Computed values

LaInAl$_2$O$_6$ [R32] by PBEsol => V/N 10.4 Å3/atom
La4VP2Se [P2/m] by MACE-MPA-0 (machine-learned potential) (remark: not the ground state) => V/N 28.6 Å3/atom
C$_6$Al$_2$Cl$_{10}$N$_2$S$_4$ [P$\bar{1}$], 1.5 GPa by r²SCAN+D3(BJ) => V/N 20.0 Å3/atom; vs experiment: C6Al2Cl10N2S4 (P-1) at ambient pressure: volume = 22.63 Å³/atom (293 K, diffraction)
NbPtCu4 [F-43m], +2.4% biaxial strain in the (001) plane by PET-MAD-S 1.6 (machine-learned potential) => V/N 13.2 Å3/atom
K$_2$AuCuSe$_2$ [C2/m] by SG4 => V/N 31.3 Å3/atom
VZrCN [R3m], -0.5% [0001] uniaxial strain by SevenNet-l3i5 (machine-learned potential) => V/N 10.6 Å3/atom
Cd$_3$SSe$_2$ [P3m1] by PBEsol => V/N 26.8 Å3/atom
MnIrCoAl [P4/nmm], +2.4% [001] uniaxial strain by r2SCAN => V/N 13.0 Å3/atom
Nd$_2$FeCrO$_6$ [P4/mmm] by PET-OMat-S (machine-learned potential) => V/N 11.8 Å3/atom
TaPd8 [I4/mmm] by r2SCAN => V/N 15.0 Å3/atom
Pd$_2$Ni [I4/mmm], non-spin-polarized by PBEsol => V/N 13.2 Å3/atom
LaNiRuAl$_2$ [P4/nmm] by PBEsol => V/N 17.9 Å3/atom